DFT results

## orthorhombic MnNi2 (space group Immm, no. 71)
GGA-PBEsol results
remark: not the ground state
volume: 10.5 Å³ per atom

## CS2 (space group P42/mnm)
PET-MAD-S 1.6+D3(BJ) (machine-learned potential) results
remark: doubtful: it relaxed to a cell whose proportions differ from the given one's by over 8%
volume: 26.6 Å³ per atom

## orthorhombic CoPdAs (space group Pnma, no. 62)
r²SCAN results
formation energy: -0.27 eV per atom

## W2RuCo2Si4 (space group P3m1)
HSE03+SOC results
theoretical band gap: 0.31 eV

## rhombohedral ordered Mg0.25Hg0.75Se0.25Te0.75 (space group R3m, no. 160)
GGA-PBEsol results
theoretical band gap: 0.00 eV

## hexagonal Dy3Li3Si2Ge (space group P-62m, no. 189)
MACE-MPA-0 (machine-learned potential) results
volume: 20.1 Å³ per atom

## monoclinic Ba2SiO4 (space group P2_1/m, no. 11)
MACE-MPA-0+D3(BJ) (machine-learned potential) results
volume: 17.7 Å³ per atom
measured: Ba2SiO4 (Pnma): volume 15.84 Å³/atom (diffraction)

## orthorhombic NaCaClBr2 (space group Cmcm, no. 63)
PET-MAD-S 1.6 (machine-learned potential) results
bulk modulus: 22 GPa

## rhombohedral Ir3Al3Si (space group R-3m, no. 166)
r²SCAN results
elastic constant C33: 356.7 GPa
elastic constant C44: 78.51 GPa
Poisson's ratio (Hill average): 0.321
longitudinal speed of sound in a polycrystal: 5.450 km/s
transverse speed of sound in a polycrystal: 2.798 km/s
elastic Debye temperature: 381.3 K

## hexagonal Fe3GaSn2 (space group P6/mmm, no. 191)
AM05+SOC results
remark: not the ground state
net magnetic moment: 0.86 μB per atom

## beta-PbO, uniaxial strain ε = +0.8% along [001]
HSE06+D3 results
volume: 20.1 Å³ per atom
measured: unstrained PbO (Pbcm): volume 19.08 Å³/atom (diffraction)

## tetragonal Ba2La2O5 (space group P4/mmm, no. 123)
HSE results
theoretical band gap: 3.29 eV

## orthorhombic WCoGe (space group Pnma, no. 62)
r²SCAN results
theoretical band gap: 0.00 eV

## hexagonal Sb2Te (space group P-3m1), +3% shear strain between [11-20] and [1-100]
HSE06+D3(BJ) results
density of states within about 0.2 eV of the Fermi level: 0.078 states/eV per atom
energy relative to the unstrained cell: 2.985 meV/atom
shear stress: 1.097 GPa

## CH5NO2 (space group Pc), at 4 GPa
MACE-MPA-0+D3(BJ) (machine-learned potential) results
volume: 7.7 Å³ per atom

## scheelite-type YVO4 (space group I4_1/a, no. 88)
r²SCAN results
hole mass (harmonic mean over directions): 2.213 m_e

## tetragonal ordered Cd0.4Hg0.6Se (space group I-4m2, no. 119)
HSE results
theoretical band gap: 0.42 eV

## tetragonal AlVTa2O8 (space group I-4, no. 82)
HSE results
largest spin moment on one atom: 1.833 μB

## orthorhombic NbCo6Cu5 (space group Cmmm, no. 65)
HSE results
remark: doubtful: it relaxed to a cell whose proportions differ from the given one's by over 8%
volume: 12.6 Å³ per atom

## trigonal La3LuSc2O9 (space group P3m1, no. 156)
HSE results
theoretical band gap: 4.46 eV

## hexagonal MgNi5 (space group P-62m, no. 189)
MACE-MPA-0 (machine-learned potential) results
shear modulus (Hill average): 56.02 GPa
Young's modulus (Hill average): 144.8 GPa
elastic constant C11: 166.3 GPa
elastic constant C12: 62.02 GPa
elastic constant C13: 88.91 GPa
elastic constant C33: 280.0 GPa

## FePtGa2 (space group P4/mmm)
DFT-LDA results
density of states within about 0.2 eV of the Fermi level: 0.459 states/eV per atom
mean Fermi velocity: 3.549 10⁵ m/s
spin polarisation near the Fermi level: -5.91 %
largest spin moment on one atom: 0.380 μB

## orthorhombic PbSn2ZnSe4 (space group Pmm2, no. 25)
SevenNet-0 (machine-learned potential) results
remark: without LO-TO splitting
highest zone-center phonon frequency: 181 cm⁻¹

## hexagonal Co3Cu (space group P-6m2, no. 187), (0001) plane strained biaxially by +1.6%, remaining dimensions unchanged
PET-OMat-S (machine-learned potential) results
energy relative to the unstrained cell: 7.217 meV/atom
mean in-plane stress, positive in tension: 6.281 GPa